Computed values

PtCoO2 [R-3m], Mn substituting for Co, 1 in 7 | DFT-PBEsol | density of states within about 0.4 eV of the Fermi level: 0.408 states/eV per atom | spin polarisation near the Fermi level: -24.83 % | net spin moment of the cell: 2.163 μB | largest spin moment on one atom: 2.144 μB
monoclinic Ga2S2Se3 [Cm, no. 8] | DFT (r2SCAN) | formation energy: -0.5 eV per atom
monoclinic yttrium niobate [P2/c, no. 13], Ta_Nb center, substitution level 1/4 | hybrid DFT (HSE06) | calculated widest gap near the Fermi level: 5.057 eV | calculated gap between filled and empty levels: 5.057 eV; vs lab value: undoped YNbO4 (C2/c): band gap 4.1 eV (powder, absorption edge and luminescence excitation)
tetragonal AlBLi2S4 [I-4, no. 82], Be_B center, substitution level 1/8 | hybrid DFT (HSE06) | substitution energy: 0.7 eV
tetragonal Ge2MgRu2 [I4/mmm, no. 139] | PBEsol+DMFT | largest lasting moment of a d shell in the paramagnet: 0.051 μB | largest instantaneous moment of a d shell: 1.420 μB
PtZn2Al [P63/mmc], Sn substituting for Al, 1 in 8 | DFT (r2SCAN) | substitution energy: 1.4 eV
GaAl6P4As3 [R3m], neutral H interstitial, 42-atom cell | DFT-PBEsol | calculated gap between filled and empty levels: 0.000 eV
Ti2Ag3AuGa2 [P4mm] | DFT (r2SCAN) | magnetic moment: 0.3 μB per atom
trigonal AuCuNi2Sn4 [P-3m1, no. 164], (10-10) face, t_film = 7.0 Å | DFT (r2SCAN) | calculated band gap: 0.0 eV
trigonal Ag2CaS2 [P-3m1, no. 164], (11-20) face, t_film = 6.2 Å | PET-OMat-S (machine-learned potential) | surface energy: 0.6 J/m²
monoclinic BaCd2Rb2S2Se2 [Cm, no. 8] | AM05 (remark: doubtful: it includes the strain energy of another functional's geometry) | formation energy: -1.2 eV per atom
monoclinic PtS4Se2Ta2 [C2/m, no. 12], 2D form, 2-layer-thick film | v2-sregTM | density of states within about 0.2 eV of the Fermi level: 0.162 states/eV per atom
orthorhombic Cs2PdTe2 [Immm, no. 71], (010) face, t_film = 12.3 Å | HSEsol+SOC | ionization energy: 3.9 eV
SrNi2Ga2 [Cmme], Co substituting for Ni (5-fold site), 1 in 12 | hybrid DFT (HSE06) | substitution energy: 1.4 eV
hexagonal Au3CaZn3 [P63/m, no. 176], (0001) face, t_film = 6.3 Å | DFT-PBEsol | work function: 3.5 eV
Hf4SnC2Se [P-6m2] | DFT (r2SCAN) | density of states within about 0.4 eV of the Fermi level: 0.280 states/eV per atom
monoclinic Pd2RuSc4Zn [C2/m, no. 12] | DFT-PBEsol | density of states within about 0.4 eV of the Fermi level: 0.603 states/eV per atom
monoclinic Cl2Mn2S [C2/m, no. 12], S_Cl^0 center, calculated in a cell of 30 atoms | hybrid DFT (HSE06) | calculated widest gap near the Fermi level: 2.139 eV | calculated gap between filled and empty levels: 0.970 eV | net spin moment of the cell: 1 μB | largest spin moment on one atom: 4.547 μB
tetragonal Ca4PSn [P4/mmm, no. 123], Bi_Sn center, substitution level 1/4 | HISS | density of states within about 0.4 eV of the Fermi level: 0.328 states/eV per atom
TiVAl2 [P4/mmm], (110) surface, 9.6 Å film | SevenNet-l3i5 (machine-learned potential) | surface energy: 1.8 J/m²
rock-salt ThC [Fm-3m], (001) surface, 13.2 Å film | DFT-PBEsol | density of states within about 0.2 eV of the Fermi level: 0.483 states/eV per atom
Tl2PdHgCl6 [C2/m] | DFT-PBEsol (remark: doubtful) | hole mass (harmonic mean over directions): 1.320 m_e
As2SrZn2, thin (100)-oriented layer, film thickness ~8 Å, plane indexed on the ordered lattice | hybrid DFT (HSE06) (remark: doubtful: this k-mesh is coarse for a metal) | ionization energy: 3.9 eV
rhombohedral InSc2Se [R-3m, no. 166], (11-20) face, t_film = 5.4 Å | DFT (LDA) | work function: 3.5 eV